We ran r2SCAN+D3(BJ)-ATM on La3Ag2 (Fmmm) and found that its volume per atom is 28.8 Å³/atom. When La2ZrScBiSb (Imm2) is calculated with PET-OMat-S (machine-learned potential), the volume per atom is 29.2 Å³/atom. When Ru_Rh in Ti₃IrRhIn₃ (P3) (1 out of 6) is calculated with DFT (PBEsol), the substitution energy is 0.50 eV. When ordered Sr₀.₅Ca₀.₅TiO₃ (I4̄2m) is calculated with DFT (r2SCAN), the a-axis lattice constant is 5.442 Å, the c is 7.842 Å, the density is 4.567 g/cm³, the average nearest-neighbor distance is 2.069 Å and the shortest interatomic contact is 1.956 Å. We ran HISS on Sb_Si in Ba₅Ga₅Si (P6̄m2) (1 out of 4) (remark: doubtful) and found that its density of states within about 0.4 eV of the Fermi energy is 0.212 states/eV per atom. We ran DFT (r2SCAN) on Rb₂MnI₆ (Fm3̄m) and found that its volume per atom is 40.6 Å³/atom. When K₂LiBP₂ (C2/m) is calculated with AM05, the ΔHf is -0.38 eV/atom. We ran r2SCAN+rVV10 on the (110) surface of Ti₃Cu₂Al₄ (C2/m) (11.2 Å thick) and found that its density of states within about 0.2 eV of the Fermi energy is 0.680 states/eV per atom. When Co_Si (site 2 of 2) in Pd₂Si (palladium silicide) (P31m) (1 out of 9) is calculated with MVS, the density of states within about 0.4 eV of the Fermi energy is 0.357 states/eV per atom, the near-EF spin polarization is -27.74 %, the net spin magnetic moment per cell is 3.154 Bohr magnetons and the maximum site-projected spin moment is 2.282 Bohr magnetons. We ran WC on Hf_Ca in CaPtAl₂ (R3m) (1 out of 8) and found that its density of states within about 0.4 eV of the Fermi energy is 0.429 states/eV per atom. We ran r2SCAN+SOC on the (010) surface of TiRh2 (Cmmm) (11.8 Å film) (remark: doubtful: it includes the strain energy of another functional's geometry) and found that its E_surf is 2.59 J m⁻². We ran OFR2 on Y₇Pt₂Se₂ (Imm2) (remark: doubtful: it includes the strain energy of another functional's geometry) and found that its ΔHf is -1.21 eV/atom. We ran DFT (r2SCAN) on TaW₅Mo₄ (P4/mmm) and found that its density of states within about 0.4 eV of the Fermi energy is 0.470 states/eV per atom. We ran DFT-LDA on ordered Sn₀.₂₅Ge₀.₂₅Si₀.₅O₂ (P2) and found that its calculated widest DOS gap near the Fermi level EF is 3.064 eV and its calculated gap between the highest occupied and lowest unoccupied levels is 3.064 eV. We ran hybrid DFT (HSE06) on the (110) surface of CuAl₅ (Pmmm) (4.5 Å thick) (remark: doubtful: it includes the strain energy of another functional's geometry) and found that its E_surf is 0.87 J m⁻². Experiment gives KNbO3 (P4mm) a volume of 12.98 Å³/atom (diffraction). We ran WC on KNbO₃ (potassium niobate) (P4mm) and found that its volume per atom is 12.8 Å³/atom.